Computed values

Calculations on RuNiSi (P4/nmm) with rMS-RPBEl yield a magnetic moment per atom of 0.46 μB per atom. Calculations on ScSnBr5 (Immm) with sX-LDA yield a calculated direct band gap of 2.929 eV. Calculations on ordered Mg0.4Zn0.6S0.2Se0.8 (R3m) with GW (G0W0@r²SCAN) yield a calculated direct band gap of 2.949 eV. With r2SCAN, we obtain for PrMgPO (R-3m) a magnetic moment per atom of 0.50 μB per atom. With r2SCAN, we obtain for Zr5Sn2C3 (R-3m) a calculated density of 7.092 g/cm^3, a nearest-neighbor distance averaged over all atoms of 2.464 Å, a lattice parameter along the a axis of 3.374 Å, a cell length c of 51.99 Å and a ⟨d⟩ from the Sn site to its 12 NNs of 3.242 Å. With MS0, we obtain for TlGeBiI6 (P312) (remark: doubtful: it includes the strain energy of another functional's geometry) a formation energy from the elements of -0.53 eV/atom. With PBEsol, we obtain for Sc4SbTe3 (Pmmm) a density of states N(E) averaged over approximately E_F ± 0.4 eV of 0.658 states/eV per atom and a ΔE relative to the I4/mmm configuration of 2.335 meV/atom. Calculations on TaNi2Al2Ge (I4/mmm) with r2SCAN yield a lattice parameter along the a axis of 3.999 Å, a cell length c of 19.98 Å, a calculated density of 8.835 g/cm^3 and a nearest-neighbor distance averaged over all atoms of 2.530 Å. Calculations on TaNbW6 (P4/mmm) (+3% biaxial strain in the (001) plane, other dimensions held) with r2SCAN (remark: doubtful: the k-mesh, or the interpolation on it, may be too coarse) yield a density of states N(E) averaged over approximately E_F ± 0.2 eV of 0.377 states/eV per atom. Calculations on Cs3SO4H (P-43m) with r2SCAN yield a calculated VBM–CBM gap of 3.09 eV. Calculations on Al (Im-3m) (pressure: 10 GPa) with r2SCAN yield a density of states N(E) averaged over approximately E_F ± 0.2 eV of 0.359 states/eV per atom and a Fermi-surface average of v_F of 16.41 10⁵ m/s. Calculations on Y2NiGe3 (P6/mmm) with r2SCAN yield a density of states N(E) averaged over approximately E_F ± 0.4 eV of 0.353 states/eV per atom. Calculations on Gd3Fe3AlGa2 (Amm2) with PBEsol (remark: doubtful) yield a formation energy from the elements of -0.24 eV/atom. With rVV10, we obtain for C12H8AgN5O3 (C2) a formation energy from the elements of -0.05 eV/atom. With r2SCAN, we obtain for VPt3 (Pmmn) a volume of 14.6 Å³ per atom. When VPt3 (Pm-3m) is measured, the volume is 14.59 Å³/atom (diffraction). With PBEsol, we obtain for Sr4CaHg (P4/mmm) a formation energy from the elements of -0.19 eV/atom.